spinel CuV$_2$S$_4$, P = 1.5 GPa | PBEsol | net magnetic moment μ 0.4 μB per atom
NiPt (space group P3m1), FM ordering | PBEsol | net magnetic moment μ 0.5 μB per atom; vs lab value: Ni0.5Pt0.5 (alloy, Fm-3m): saturation moment per atom 0.22 μB (average moment per atom)
TiCrN$_2$ (space group P2/m) | PBEsol | net magnetic moment μ 0.5 μB per atom
MnCuCoNi$_5$ (space group Pmmm) | r2SCAN | net magnetic moment μ 1.0 μB per atom
NiCu3Al (space group R3m) | PBE | net magnetic moment μ 0.1 μB per atom
triphylite (LiFePO$_4$), +1.5% strain along the [100] axis, no transverse cell relaxation | PBEsol (remark: not the ground state) | net magnetic moment μ 0.6 μB per atom; vs lab value: unstrained LiFePO4 (orthorhombic olivine, Pnma): saturation moment per atom 0.6286 μB (single crystal, in a saturating field, 5 K, pulsed-field magnetization)
NdIrAuSi$_3$ (space group P-6m2) | LAK | net magnetic moment μ 0.6 μB per atom
SbFeO$_2$F$_2$ (space group C2/c) | HSE06 | net magnetic moment μ 0.0 μB per atom